First-principles data

crystal; space group; system; method; remark; result; experiment
hexagonal AcBr3; P6_3/m; -; r2SCAN+D4; -; mean atomic volume 33 Å3/atom; volume 33.06 Å³/atom (diffraction)
tetragonal PtRu; P4/mmm; -; r²SCAN; -; "unit-cell edge length a 2.714 Å; c-axis length 3.908 Å; ρ 17.08 g/cm3; ⟨dNN⟩ 2.714 Å; distance from platinum to the closest atom in its first coordination shell 2.714 Å; largest Pt–ligand distance in the first coordination shell 2.739 Å"; -
BiNbO4; Cmmm; -; LAK; doubtful: it includes the strain energy of another functional's geometry; heat of formation -2.2 eV atom⁻¹; -
monoclinic Ni2Fe5; C2/m; (001) plane strained biaxially by +2.4%; EAM (force field); -; "E_strain 11.89 meV/atom; mean in-plane normal stress in the tension-positive convention 6.662 GPa"; -